## 2H-LiNbS2 in P63/mmc, at 6 GPa
PET-OMat-S (machine-learned potential) results
volume: 15.0 Å³ per atom
experimental value: LiNbS2 (P63/mmc) at ambient pressure: volume 15.49 Å³/atom (diffraction)

## hcp Mg
r2SCAN meta-GGA results
volume: 22.6 Å³ per atom
experimental value: volume 23.24 Å³/atom (diffraction)

## BeZnSeTe in P3m1, ε_biax = +1.5% in the (0001) plane
PET-MAD-S 1.6 (machine-learned potential) results
volume: 23.3 Å³ per atom

## rock salt LiCl, at 6 GPa
DFT (PBE) results
volume: 14.9 Å³ per atom
experimental value: LiCl (Fm-3m) at ambient pressure: volume 17.00 Å³/atom (diffraction)

## CaAuP in F-43m
DFT (PBEsol) results
volume: 21.4 Å³ per atom
experimental value: CaAuP (P63/mmc): volume 20.47 Å³/atom (diffraction)

## CsKH2F4 in I422
SCAN results
volume: 15.9 Å³ per atom

## InGaN2 in P3m1, -1.2% biaxial strain in the (0001) plane
DFT (PBEsol) results
volume: 13.1 Å³ per atom

## hexagonal MoP, at 6 GPa
SevenNet-0 (machine-learned potential) results
volume: 14.2 Å³ per atom
experimental value: MoP (P-6m2) at ambient pressure: volume 14.35 Å³/atom (diffraction)

## B1 KBr
DFT-LDA results
volume: 32.3 Å³ per atom
experimental value: volume 35.94 Å³/atom (diffraction)

## diamond-cubic Ge in Fd-3m, at 2 GPa
DFT (PBEsol) results
volume: 22.2 Å³ per atom
experimental value: Ge (Fd-3m) at ambient pressure: volume 22.63 Å³/atom (298 K, diffraction)

## GeSSe in P3m1, -1% [0001] uniaxial strain
DFT-LDA results
volume: 19.9 Å³ per atom

## zinc blende GaP
DFT (PBEsol) results
volume: 20.1 Å³ per atom
experimental value: volume 20.24 Å³/atom (diffraction)

## InAlPAs in Pmm2, -1.5% biaxial strain in the (001) plane
PET-OMAD-S (machine-learned potential) results
volume: 23.7 Å³ per atom

## AgCuPt in F-43m
DFT (PBEsol) results
volume: 16.2 Å³ per atom

## cubic NbC, -1.2% [110] uniaxial strain
DFT (PBEsol) results
volume: 10.9 Å³ per atom
experimental value: unstrained NbC (Fm-3m): volume 11.16 Å³/atom (diffraction)

## zinc blende AlAs, ε_biax = -2% in the (111) plane
DFT (PBEsol) results
volume: 22.3 Å³ per atom
experimental value: unstrained AlAs (F-43m): volume 22.67 Å³/atom (diffraction)

## fcc Pd, ε_biax = +1.5% in the (001) plane
WC results
volume: 14.8 Å³ per atom
experimental value: unstrained Pd (Fm-3m): volume 14.71 Å³/atom (diffraction)

## Al in I41/amd
DFT (PBEsol) results
volume: 18.8 Å³ per atom
experimental value: Al (Fm-3m): volume 16.60 Å³/atom (diffraction)

## MoCo₂Al in P4/mmm
DFT (PBEsol) results
volume: 11.9 Å³ per atom

## 2H-AgInO₂
PET-OMAD-S (machine-learned potential) results
volume: 14.7 Å³ per atom
experimental value: AgInO2 (R-3m): volume 14.63 Å³/atom (diffraction)

## GaBAs₂ in P-4m2, ε_biax = +2% in the (001) plane
MS2 results
volume: 18.2 Å³ per atom

## AlB2-type VB₂ in P6/mmm
DFT (PBE) results
volume: 7.9 Å³ per atom
experimental value: volume 7.82 Å³/atom (diffraction)

## CsCl-type MgPd in Pm-3m
r2SCAN meta-GGA results
volume: 15.8 Å³ per atom
experimental value: volume 15.78 Å³/atom (diffraction)

## TaMoN2 in P63/mmc
BLYP results
volume: 10.9 Å³ per atom

## β′-AuZn
DFT (PBE) results
volume: 16.2 Å³ per atom
experimental value: volume 15.48 Å³/atom (diffraction)

## antifluorite K₂S
DFT-LDA results
volume: 30.9 Å³ per atom
experimental value: volume 33.65 Å³/atom (diffraction)

## Zr in Fm-3m
EAM (force field) results
volume: 23.3 Å³ per atom
experimental value: Zr (Im-3m): volume 23.72 Å³/atom (diffraction)

## VMoC in I-4m2
r2SCAN meta-GGA results
volume: 11.8 Å³ per atom

## magnesite (MgCO₃), at 3 GPa
PET-MAD-S 1.6 (machine-learned potential) results
volume: 9.0 Å³ per atom
experimental value: MgCO3 (R-3c) at ambient pressure: volume 9.32 Å³/atom (diffraction)

## C15 ZrMo₂, at 5 GPa
r2SCAN meta-GGA results
volume: 17.8 Å³ per atom
experimental value: ZrMo2 (Fd-3m) at ambient pressure: volume 18.20 Å³/atom (diffraction)

## VMoN in I41md
DFT (PBEsol) results
volume: 10.9 Å³ per atom

## CaZn₂Sb₂ in P-3m1, ε_biax = -2% in the (0001) plane
SevenNet-l3i5 (machine-learned potential) results
volume: 25.7 Å³ per atom
experimental value: unstrained CaZn2Sb2 (P-3m1): volume 25.50 Å³/atom (diffraction)